DFT results

formula; space group; system; functional; remark; result; experiment
hexagonal MnAl2Sn; P63/mmc, no. 194; -; MACE-MPA-0 (machine-learned potential); -; V/N 16.8 A^3/atom; -
cubic CoCu4In; F-43m, no. 216; +1.6% biaxial strain in the (001) plane; DFT-PBEsol; -; "electronic density of states near the Fermi level (within about 0.2 eV) 0.824 states/eV per atom; electron spin polarization in an energy window around E_F -52.61 %; maximum local spin moment 1.146 Bohr magnetons; strain energy per atom 2.852 meV atom⁻¹; ⟨σ_∥⟩ (tension positive) 2.518 GPa"; -
Zr6RuSe; P-1; -; MACE-MPA-0 (machine-learned potential); -; ΔH_f -0.30 eV per atom; -
BaGd2NiO5; Immm; -; rigid-ion Morse (force field); -; V/N 14.4 A^3/atom; volume 14.07 Å³/atom (diffraction)
orthorhombic Ca2LaCuSe4; Cmmm, no. 65; -; HSE12s; -; computed electronic band gap 2.24 eV; -
orthorhombic ordered Cd0.2Zn0.8Se0.2Te0.8; Imm2, no. 44; -; r2SCAN+rVV10; -; directionally averaged hole effective mass (harmonic mean) 0.252 m₀; -
trigonal Cd2Al2S2Se3; P-3m1, no. 164; on the lattice of Mg2Al2S2Se3; HSE06+D3(BJ); -; "computed lowest direct band-gap energy E_dir 1.875 eV; directionally averaged hole effective mass (harmonic mean) 0.447 m₀"; -
monoclinic Zr2TiPtS8; P2/m, no. 10; +2.4% uniaxial strain along [010]; rev-vdW-DF2; -; V/N 20.9 A^3/atom; -
monoclinic In5GaSe6; Cm, no. 8; +1% biaxial strain in the (001) plane; r2SCAN+D3(BJ); -; computed electronic band gap 0.64 eV; -
rhombohedral In4SbAs3Si4S4; R3m, no. 160; -; MS0; -; electronic density of states near the Fermi level (within about 0.4 eV) 0.058 states/eV per atom; -
CoNi4Al5; P3m1; -2.4% biaxial strain in the (0001) plane; PBEsol+DMFT; -; "largest local d moment surviving at long times in the paramagnet 0.504 Bohr magnetons; largest instantaneous d-shell magnetic moment 1.494 Bohr magnetons; quasiparticle mass renormalization 1.567"; -
monoclinic ordered LaP0.8Sb0.2; C2/m, no. 12; -1% biaxial strain in the (001) plane; DFT-PBEsol; -; "lattice parameter a 14.11 Å; b-axis lattice constant 4.233 Å; cell parameter along the c axis 10.63 Å; calculated density 5.658 g cm⁻³; avg. NN distance r_NN 2.970 Å; shortest Sb–X distance (X in the first shell) 3.140 Å"; -
cubic Ni8N; Fm-3m, no. 225; spins alternating (001) planes; DFT-PBEsol; -; V/N 10.0 A^3/atom; -
Nb2Mo5; C2/m; +3% biaxial strain in the (001) plane, other dimensions held; DFT-HSE06; -; computed electronic band gap 0.00 eV; -
triclinic C6H5BrN2; P-1, no. 2; -; HSE06+D3; -; computed lowest direct band-gap energy E_dir 3.046 eV; -
cubic germanium telluride; -; at 2 GPa; DFT-HSE06; -; V/N 25.6 A^3/atom; GeTe (Fm-3m) at ambient pressure: volume 26.81 Å³/atom (diffraction)
tetragonal SnSb3; I4/mmm, no. 139; -; DFT (LDA); -; electronic density of states near the Fermi level (within about 0.2 eV) 0.504 states/eV per atom; -
Sr2AlNbO6; P4/mmm; -; DFT-r2SCAN; -; computed electronic band gap 0.80 eV; -
HoSCl; Pmmn; at 8 GPa; HSE06+D3(BJ); -; computed electronic band gap 3.25 eV; -
monoclinic V2RuIrRh8; C2/m, no. 12; +2.4% shear strain between [100] and [010]; DFT-PBEsol; -; computed electronic band gap 0.00 eV; -
trigonal ordered In0.75Ga0.25S; P3m1, no. 156; on the lattice of In3GaSe4; rev-vdW-DF2; -; directionally averaged hole effective mass (harmonic mean) 0.467 m₀; -
tetragonal ordered Hf0.5Zr0.5TiPd; I4/mmm, no. 139; I4/mmm order with 100% unlike pairs; DFT-r2SCAN; -; ΔH_f -0.47 eV per atom; -
C10Br8; P21/c; -; HSE06+D3(BJ); -; computed lowest direct band-gap energy E_dir 2.745 eV; -
Ca2N2Br; C2/c; +1% biaxial strain in the (010) plane, other dimensions held; DFT (LDA); doubtful: the average over energy may be far from the value at the Fermi level itself, and can even change the other way; electronic density of states near the Fermi level (within about 0.2 eV) 0.430 states/eV per atom; -
orthorhombic Ba2Sc2O5; Pbam, no. 55; at 6 GPa; DFT-PBEsol; -; V/N 14.6 A^3/atom; -
tetragonal CoPt3Fe12; P4/mmm, no. 123; -; EAM (force field); doubtful: it relaxed to a cell whose proportions differ from the given one's by over 8%; min. optical phonon freq. at Γ (imag. as negative) 83.49 1/cm; -
orthorhombic ordered Cd0.75Hg0.25Se; Pmm2, no. 25; -; DFT-PBEsol; -; K_0 52 GPa; -
ZrNb2MoSi4; R-3m; -; PET-OMAD-S (machine-learned potential); without LO-TO splitting; highest Γ-point phonon frequency 386 1/cm; -
cubic SrPtPb; P213, no. 198; -1.5% biaxial strain in the (001) plane; DFT-r2SCAN; -; V/N 29.7 A^3/atom; -
paramelaconite (Cu4O3); -; +1.5% uniaxial strain along [100]; DFT-r2SCAN; -; "electronic density of states near the Fermi level (within about 0.4 eV) 0.180 states/eV per atom; electron spin polarization in an energy window around E_F -6.67 %; maximum local spin moment 0.625 Bohr magnetons; strain energy per atom 1.127 meV atom⁻¹; uniaxial stress (tension positive) 1.999 GPa"; Cu4O3 (I41/amd): ordered moment 0.46 μB (for Cu, on Cu²⁺, the only magnetic site, by neutron diffraction, on a natural single crystal)
trigonal ordered Mg0.5Zn0.5Se0.75Te0.25; P3m1, no. 156; on the lattice of Cd2Zn2Se3Te; DFT-PBEsol; -; "C33 88.43 GPa; C44 14.63 GPa; Hill-averaged Poisson ratio 0.317; polycrystalline P-wave velocity 4.021 km s⁻¹; polycrystalline transverse sound velocity 2.080 km s⁻¹; θ_D^el 232.6 K"; -
monoclinic C6N6O3; P21, no. 4; at 2 GPa; HISS; -; effective mass of electrons 1.93 m₀; -